formula & symmetry & system & method & remark & V/N [Å³ per atom] & lab value \\
\hline
rhombohedral Co1 Fe2 Ni2 & R$\bar{3}$m & - & DFT-PBEsol & - & 10.7 & - \\
tetragonal Ba2 O6 Sn1 Ti1 & P4/mmm & at a pressure of 2 GPa & PET-MAD-S 1.6+D3(BJ) (machine-learned potential) & - & 13.2 & - \\
rhombohedral Co4 Ge1 Si3 & R3 & - & PET-OMAD-S+D3(BJ) (machine-learned potential) & - & 10.5 & - \\
trigonal C6 Ta5 V1 & P$\bar{3}$m1 & +1.5% [11$\bar{2}$0] uniaxial strain & PET-OMat-S (machine-learned potential) & - & 11.0 & - \\
monoclinic Br5 Cl1 Rb6 & C2/m & - & DFT (r2SCAN) & - & 34.4 & - \\
InHF & F-43m & - & SevenNet-0 (machine-learned potential) & - & 13.8 & - \\
monoclinic Al1 Lu1 O3 & P2$_{1}$/m & - & DFT-PBEsol & - & 11.0 & - \\
hexagonal Mo3 S8 Ta1 & P$\bar{6}$m2 & (0001) in-plane biaxial strain of -1.5% & PBE+D3(BJ) & - & 17.2 & - \\
tetragonal Ba2 F2 Fe2 O1 S2 & I4/mmm & - & vdW-DF-C09 & - & 17.4 & volume = 18.03 Å³/atom (diffraction) \\
B1 SiC & - & (001) in-plane biaxial strain of +2% & GFN1-xTB (tight binding) & - & 9.5 & unstrained SiC (R3m): volume = 10.36 Å³/atom (diffraction) \\
rock-salt BaO & Fm-3m & at 2 GPa & DFT (LDA) & - & 19.9 & - \\
trigonal Cu2 O4 Sn1 Zn1 & P$\bar{3}$m1 & (0001) in-plane biaxial strain of -0.5% & rigid-ion Morse (force field) & - & 13.1 & - \\
SrO & P4/nmm & - & rigid-ion Morse (force field) & doubtful: it relaxed to a cell whose proportions differ from the given one's by over 8% & 14.9 & SrO (Fm-3m): volume = 17.01 Å³/atom (diffraction) \\
pyrite-type PdSb$_{2}$ & - & - & optB88-vdW & - & 24.6 & volume = 22.45 Å³/atom (diffraction) \\
rhombohedral Mg1 O5 Zn4 & R3m & - & DFT-PBE & - & 12.4 & - \\
SnGe3O4 & Cmmm & - & MACE-MPA-0 (machine-learned potential) & - & 14.5 & - \\